DFT results

crystal & space group & case & theory & remark & result \\
\hline
AlGa$_{3}$Zr$_{3}$ & #63 & - & r2SCAN & - & calculated density 6.39 g/cm3; decomposition energy (negative if stable) 87 meV atom⁻¹; E$_{coh}$ per atom 4.77 eV per atom; N(E$_{F}$) 0.52 per eV per atom \\
BiO$_{6}$Y$_{3}$ & #148 & Sr$_{Y}$ & r²SCAN, against HSE06's band edges & - & depth of the defect's deepest level from the nearer band edge 0.96 eV; dopant acceptor ionisation energy from the valence-band edge 0.96 eV \\
N$_{2}$Ti$_{3}$(103) slab & #71 & - & r²SCAN+rVV10 & - & work function φ 3.3 eV \\
O$_{48}$RuW$_{7}$Y$_{16}$ & #1 & - & r2SCAN & the magnetic order is undecided & total magnetic moment per atom 0.0 μB/atom \\
CCa$_{12}$Fe$_{8}$O$_{48}$Si$_{3}$Zr$_{8}$ & #82 & - & r²SCAN+U & - & E$_{form}$ -3.0 eV per atom \\
K2PdC2 & P-3m1 & - & r2SCAN & no self-trapped carrier was found & hole self-trapping energy 0.00 eV \\
ilmenite-type zinc metastannate & - & - & G0W0 from r²SCAN & - & offset of the lowest direct bandgap above the fundamental bandgap in one-shot GW before excitonic corrections 0.11 eV \\
GeSc$_{5}$Se$_{5}$(010) slab & #12 & - & RPBE & on (010), O next to Sc, H to Ge and Sc & dissociative adsorption barrier of gas-phase H$_{2}$O (RPBE) 0.15 eV; ΔE‡(H$_{2}$O* dissociation, RPBE) 0.67 eV; DFT-RPBE transition state energy for dissociative chemisorption of H$_{2}$O 0.15 eV; dissociative chemisorption energy of H$_{2}$O with fragments on neighbouring sites at the RPBE level -0.58 eV \\
Zr2O & P312 & - & r2SCAN & - & E$_{form}$ -2.0 eV per atom \\
Ho2CdGe2 & P4/mbm & - & r2SCAN & 4f moments left out & total magnetic moment per atom 0.0 μB/atom \\
Mg$_{2}$Te$_{3}$Zn & #9 & neutral V$_{Zn}$ & r2SCAN & - & net moment change per monovacancy (ΔM$_{vac}$) 2 Bohr magnetons \\
Ba$_{3}$Nb$_{4}$O$_{12}$ & #229 & - & HSE06 & - & calculated electronic band gap 0.0 eV \\
(C$_{6}$H$_{13}$N$_{2}$)(H$_{2}$AsO$_{4}$)·H$_{2}$O & #2 & - & DD-r²SCANH with spin-orbit coupling & - & excess of the smallest direct bandgap over the fundamental bandgap at the DD-r2SCANH level 0.02 eV \\
PbHf2O5 & Pmmn & - & r2SCAN & - & calculated density 10.59 g/cm3; E$_{coh}$ per atom 6.75 eV per atom \\
K2SnSe3 & P-1 & - & HSE06 & - & calculated direct band gap 2.60 eV; bandgap calculated with spin–orbit coupling (SOC) 2.54 eV \\
Ca2MoO5 & C2 & interstitial Se & the study of a defect in HSE06 (with r²SCAN's lattice and size correction) & - & donor level below the CBM (HSE06) 2.27 eV; acceptor transition level of the defect above the valence band maximum (HSE06) 3.71 eV; depth of the deepest CTL from the closest band edge (HSE06 hybrid functional) 2.27 eV \\
CuGaMg$_{2}$Se$_{4}$ & #31 & - & DD-RSH-CAM with spin-orbit coupling & - & calculated electronic band gap 3.1 eV \\
CaGa$_{4}$Pt$_{6}$ & #187 & neutral V$_{Ga}$, in the gallium-rich limit & r2SCAN & - & energy of formation 1.8 eV \\
BaN$_{2}$Si & #64 & - & PBEsol ΔSCF, scaled to measurement & - & estimated E$_{abs}$ (Ce³⁺, lowest 4f→5d) 3.33 eV \\
MoWZr(013) slab & #74 & - & r2SCAN & - & E$_{surf}$ 2.9 J/m² \\
YPd5Te & P4/mmm & - & r2SCAN & - & elongation of the equilibrium crystal habit 1; equilibrium crystal shape (ECS) flatness 1.688; Wulff area fraction of the main facet family 31 %; area-averaged γ of the equilibrium crystal shape (ECS) 0.96 J/m²; energy of formation for a particle 5 nanometres in size -0.493 eV per atom; sphericity of the Wulff shape 0.90 \\
Mo$_{3}$Si$_{3}$W$_{2}$(031) slab & #72 & - & r2SCAN & - & E$_{surf}$ 2.6 J/m² \\
CsAlTe3 & P21/c & - & r2SCAN & - & E$_{form}$ -0.8 eV per atom \\
AgAs$_{7}$In$_{32}$P$_{24}$ & #35 & - & r²SCAN+rVV10 & - & calculated density 5.02 g/cm3; decomposition energy (negative if stable) 41 meV atom⁻¹; E$_{coh}$ per atom 3.34 eV per atom \\